First-principles data

1. CaPdAg (Imma), on the lattice of CaPdCu: optPBE-vdW density of states N(E) averaged over approximately E_F ± 0.2 eV 0.295 states/eV per atom
2. B2NP (Pmn2_1): LDA v_t (polycrystal) 8.040 km s⁻¹, θ_D from elastic constants 1294 K
3. Ti2Ge5C7 (R3m): PBEsol+DMFT maximum long-time d-shell magnetic moment in the paramagnetic phase 0.031 μ_B, largest instantaneous d-shell magnetic moment 1.456 μ_B
4. SrAl2O4 (C2): r²SCAN calculated minimum direct band gap 5.020 eV; vs observed: SrAl2O4 (P21): optical gap 6.5 eV (onset of fundamental absorption in VUV spectra)
5. LaCoGa5 (P4/mmm): LDA density of states N(E) averaged over approximately E_F ± 0.2 eV 0.338 states/eV per atom
6. La3YAl4S12 (Pm): MACE-MPA-0 (machine-learned potential) enthalpy of formation -1.60 eV atom⁻¹
7. BaTiAs2O8 (C2/m): HSE enthalpy of formation -2.22 eV atom⁻¹
8. zinc-blende cadmium telluride, at 4 GPa: HSE calculated minimum direct band gap 1.813 eV; vs observed: CdTe (β, F-43m) at ambient pressure: band gap 1.44 eV (300 K)